Computed values

Crystal, Space group, Case, Functional, Mean atomic volume [Å³/atom], expt.
SnGeSe4, "C2/m, #12", P-3m1 order, PBE+D3(BJ), 23.7, -
BaPbZr2O6, "I4mm, #107", -1.6% biaxial strain in the (001) plane, PET-OMAD-S (machine-learned potential), 14.3, -
Ti3Hg, Pm-3m, -, revPBE, 18.1, volume 18.07 Å³/atom (diffraction)
WMoRuO9, P4mm, -1% biaxial strain in the (110) plane, PET-OMat-S (machine-learned potential), 13.7, -